Calculated properties

ordered Hg0.8Zn0.2Te [#44] was studied in DFT-LDA, where its a equals 4.503 Å, its unit-cell parameter b equals 22.50 Å, its cell length c equals 6.356 Å, its ρ_calc equals 7.766 g/cm^3 and its mean nearest-neighbour distance equals 2.718 Å.
Al2PtCo [#10] was studied in GGA-PBEsol, where its average volume per atom equals 13 Å³ per atom.
Within GGA-PBE, VFeCoGe [F-43m] is found to have a D(E) averaged from about 0.2 eV below to about 0.2 eV above E_F of 0.504 states/eV per atom, an average Fermi velocity of 1.865 10⁵ m/s, a spin polarization near the Fermi level of 80.71 % and a largest single-site spin moment (m_max) of 1.138 μ_B.
ZnCuMg2O4 [#38] was studied in HSE06 hybrid DFT, where its magnetization M equals 0.1 μB/atom.
Pd [#139] was studied in WC, where its D(E) averaged from about 0.2 eV below to about 0.2 eV above E_F equals 1.523 states/eV per atom and its average Fermi velocity equals 4.168 10⁵ m/s.
ordered WSe1.75Te0.25 [#156] (-1.5% (0001) biaxial strain) was studied in PBE+D3(BJ), where its average volume per atom equals 20 Å³ per atom.
ZrOS [P213] was studied in SCAN, where its average volume per atom equals 16 Å³ per atom. In experiments on ZrOS (P213), the volume is 15.40 Å³/atom (diffraction).
KCsBrI [#99] (-2% (100) biaxial strain) was studied in GGA-PBEsol, where its computed E_g^dir equals 3.939 eV.
Within GGA-PBE, TiTaSiGe [Cm] is found to have an average volume per atom of 16 Å³ per atom.
GaMnCa2F9 [#4] was studied in PBE+U, where its heat of formation equals -3.5 eV atom⁻¹.
Co3Au3Sn2 [Pmm2] was studied in PET-OMat-S (machine-learned potential) (remark: without LO-TO splitting), where its ω_max(Γ) equals 181 cm-1.
zinc-blende ZnSe [F-43m] (+3.6% biaxial strain in the (001) plane) was studied in rev-vdW-DF2, where its m_e* equals 0.08 m_e. As measured, unstrained ZnSe (zincblende, F-43m) has an electron mass of 0.17 m_e (300 K, density-of-states).
Within PET-MAD-S 1.6 (machine-learned potential), ordered In0.5Ga0.5Sb [#156] is found to have a single-crystal elastic constant C44 of 20.04 GPa, a ν (Hill average) of 0.267, a theoretical Vickers hardness (H_v, empirical model) of 3.695 GPa, a longitudinal acoustic velocity (polycrystalline average) of 3.724 km s⁻¹, a transverse elastic wave velocity in the polycrystal of 2.099 km s⁻¹ and a θ_D from the mean sound velocity of 219.0 K.
Within r2SCAN meta-GGA, Cd3BeZnSeTe4 [C222] is found to have an average volume per atom of 30 Å³ per atom.
Within rev-vdW-DF2, Ti2Se3Te [P3m1] is found to have an average volume per atom of 23 Å³ per atom.
Within GGA-PBE, Ga2MgO4 [#139] (remark: doubtful) is found to have a D(E) averaged from about 0.2 eV below to about 0.2 eV above E_F of 0.182 states/eV per atom.
Si3As4 [#159] (-2.4% (0001) biaxial strain) was studied in PET-MAD-S 1.6+D3(BJ) (machine-learned potential), where its lowest zone-center optical phonon frequency (negative if imaginary) equals 58.61 cm-1.
TaSiCSn [Pmm2] was studied in r2SCAN+rVV10, where its D(E) averaged from about 0.2 eV below to about 0.2 eV above E_F equals 0.512 states/eV per atom and its average Fermi velocity equals 3.887 10⁵ m/s.
ZnCd5S6 [#156] was studied in CHGNet 0.3.0 (machine-learned potential), where its average volume per atom equals 25 Å³ per atom.
Co [Fm-3m] (+0.5% biaxial strain in the (110) plane) was studied in GGA-PBE, where its D(E) averaged from about 0.2 eV below to about 0.2 eV above E_F equals 1.200 states/eV per atom, its average Fermi velocity equals 3.656 10⁵ m/s, its spin polarization near the Fermi level equals -74.45 %, its largest single-site spin moment (m_max) equals 1.646 μ_B, its energy difference ΔE with respect to the unstrained lattice equals 0.691 meV/atom and its mean in-plane stress σ_∥ (positive = tensile) equals 2.115 GPa. As measured, Co (cubic close-packed (fcc), nanocrystalline, Fm-3m) has an ordered moment of 1.8 μB (film, 21.6 nm, for Co, 300 K, SQUID magnetometry).
CoPt2Ni2Si4 [P3m1] was studied in GGA-PBE, where its average volume per atom equals 14 Å³ per atom.
Within GGA-PBEsol, ZnCdSSe [#160] is found to have a computed electronic band gap of 0.5 eV. Experiment gives Cd0.5Zn0.5S0.5Se0.5 (wurtzite, P63mc) a band gap of 2.43 eV (film, 300 K, optical transmission).
Zr2AlC MAX phase [P63/mmc] (-3% biaxial strain in the (0001) plane) was studied in r2SCAN meta-GGA, where its D(E) averaged from about 0.2 eV below to about 0.2 eV above E_F equals 0.351 states/eV per atom, its energy difference ΔE with respect to the unstrained lattice equals 31.16 meV/atom and its mean in-plane stress σ_∥ (positive = tensile) equals -9.877 GPa.
Zn2Au [#139] (uniaxial strain ε = +1.5% along [110]) was studied in GGA-PBEsol, where its a equals 3.319 Å, its cell length c equals 8.206 Å, its ρ_calc equals 12.04 g/cm^3, its mean nearest-neighbour distance equals 2.689 Å, its shortest Au–X distance (X in the first shell) equals 2.705 Å and its longest Au–neighbour distance in the first coordination sphere equals 2.744 Å.